We ran r²SCAN on the (010) MnMoN₂ surface (space group Pbcm, #57) and found that its surface energy σ is 2.26 J m-2.

When BaTi₂O₅ (BT2) (space group C2, #5) is calculated with r²SCAN, at 300 K with vibrations, the r2SCAN volume at room temperature including vibrational effects is 12.92 Å³ per atom. Experimentally, BaTi2O5 (C2) has a volume of 12.70 Å³/atom (293 K, diffraction).

We ran r²SCAN on Li₄Ni₃Ti₃O₇(TeO₆)(TeO₃) (space group Cm, #8) and found that its formation energy is -2.11 eV atom⁻¹.

We ran r²SCAN+rVV10 on Ta2Pd3Se8 (space group Pbam) and found that its lattice thermal conductivity along the most conductive direction at room temperature (BTE, r2SCAN) is 20.66 W/mK.

When TaW₅ (space group Cmmm, #65) is calculated with r²SCAN, from the optical spectrum, the plasma frequency of the Drude term is 6.48 eV.

We ran r²SCAN+rVV10 on Y₆IrSe₅ (space group C2/m, #12) and found that its mean atomic volume is 24.3 Å³ per atom.

When the (01-12) La₂Ge₂Se surface (space group R-3m, #166) is calculated with r²SCAN+D4, the work function φ is 3.45 eV.

When Li₈SiO₆ (octalithium silicate) (space group P6₃cm, #185) is calculated with r²SCAN, the bulk modulus B is 85 GPa.

We ran DD-r²SCANH with spin-orbit coupling on Ba₅As₂O₂ (space group P4/mmm, #123) and found that its smallest vertical gap relative to the band gap Eg, both from DD-r2SCANH is 0.00 eV.

When PdGeTe₄ (space group P2/m, #10) is calculated with r²SCAN+rVV10, the volumetric mass density is 7.47 g/cm3, the energy relative to the most stable decomposition products is 23 meV per atom, the cohesion energy is 3.26 eV atom⁻¹ and the electronic density of states at the Fermi level N(EF) is 0.42 per eV per atom.

When Rb₂Mg₂Si₂O₇ (space group P-31m, #162) is calculated with r²SCAN with the gap of HSE06, with independent particles, the largest principal static electronic refractive index n(0) is 1.69 and the single-oscillator energy E0 is 13.7 eV.

We ran HSE06 on Rb₃CuO₂ (space group P2₁/c, #14) and found that its formation energy is -0.99 eV atom⁻¹.

When W₂CuAl₅ (space group P-4m2, #115) is calculated with r²SCAN, the volumetric mass density is 8.15 g/cm3, the energy relative to the most stable decomposition products is 1 meV per atom and the electronic density of states at the Fermi level N(EF) is 0.09 per eV per atom.

When Pb3WO6 (space group C2/c) is calculated with r²SCAN+rVV10, the mean atomic volume is 16.4 Å³ per atom.

When pyrochlore lutetium dititanate (space group Fd-3m, #227) is calculated with an optimally tuned hybrid (PBE-based), the tuned percentage of short-range HF exchange is 23.6 % and the spread of the Wannier function used for tuning is 1.15 Å².

When PbSnTe₂ (space group R-3m, #166) is calculated with r²SCAN+rVV10, the volumetric mass density is 7.28 g/cm3, the energy relative to the most stable decomposition products is 5 meV per atom and the cohesion energy is 3.25 eV atom⁻¹.